Within DFT-PBEsol, a substitutional Sb impurity at the C site (site 2 of 2) in GeC₃O₈ (C2) (substitution level 1/6) is found to have a net μ_spin per cell of 1 μ_B and a largest local magnetic moment (spin contribution) of 0.218 μ_B.

The (110) surface of Ge (Ia-3) (7.4 Å film, hydrogen-capped) was studied in DFT (r2SCAN), where its electron affinity (EA) equals 3.8 eV.

A substitutional Bi impurity at the Sn site in TiSn₂Se₆ (P3̄m1) (substitution level 1/8) was studied in PBE+D3(BJ), where its lattice constant a equals 3.760 Å, its ⟨dNN⟩ (dopant site, 6-fold coordination) equals 2.821 Å and its per-atom volume change ΔV/V0 equals 0.466 %.

Within revPBE, a neutral vanadium vacancy in TiVCu₃In₃ (P4mm) (cell size N_atoms = 32) is found to have an electronic density of states near the Fermi level (within about 0.4 eV) of 0.623 states/eV per atom, a spin polarization ratio near the Fermi energy of 5.06 %, a net μ_spin per cell of 6.024 μ_B and a largest local magnetic moment (spin contribution) of 1.901 μ_B.

Within hybrid DFT (HSE06), a (112̄0)-oriented MgZn₂S₃ surface (P3m1) (3.9 Å thin film) is found to have a calculated direct band gap of 4.056 eV.

γ-CuI was studied in DFT (r2SCAN), where its volume equals 27 Å³ per atom. In the lab, it shows a volume of 27.74 Å³/atom (diffraction).

a (112̄0)-oriented ScCrC₂ surface (P6₃/mmc) (6.5 Å thin film) was studied in DFT-PBE (remark: doubtful), where its electronic density of states near the Fermi level (within about 0.2 eV) equals 0.701 states/eV per atom.

Within DFT (r2SCAN), a substitutional C impurity at the N site (site 3 of 5) in Al₂B₃N₅ (Cm) (6.67% C doping) is found to have a lattice constant a of 5.676 Å, a b lattice parameter of 2.679 Å, a cell parameter along the c axis of 11.60 Å, a ⟨dNN⟩ (dopant site, 3-fold coordination) of 1.548 Å and a per-atom volume change ΔV/V0 of 0.684 %.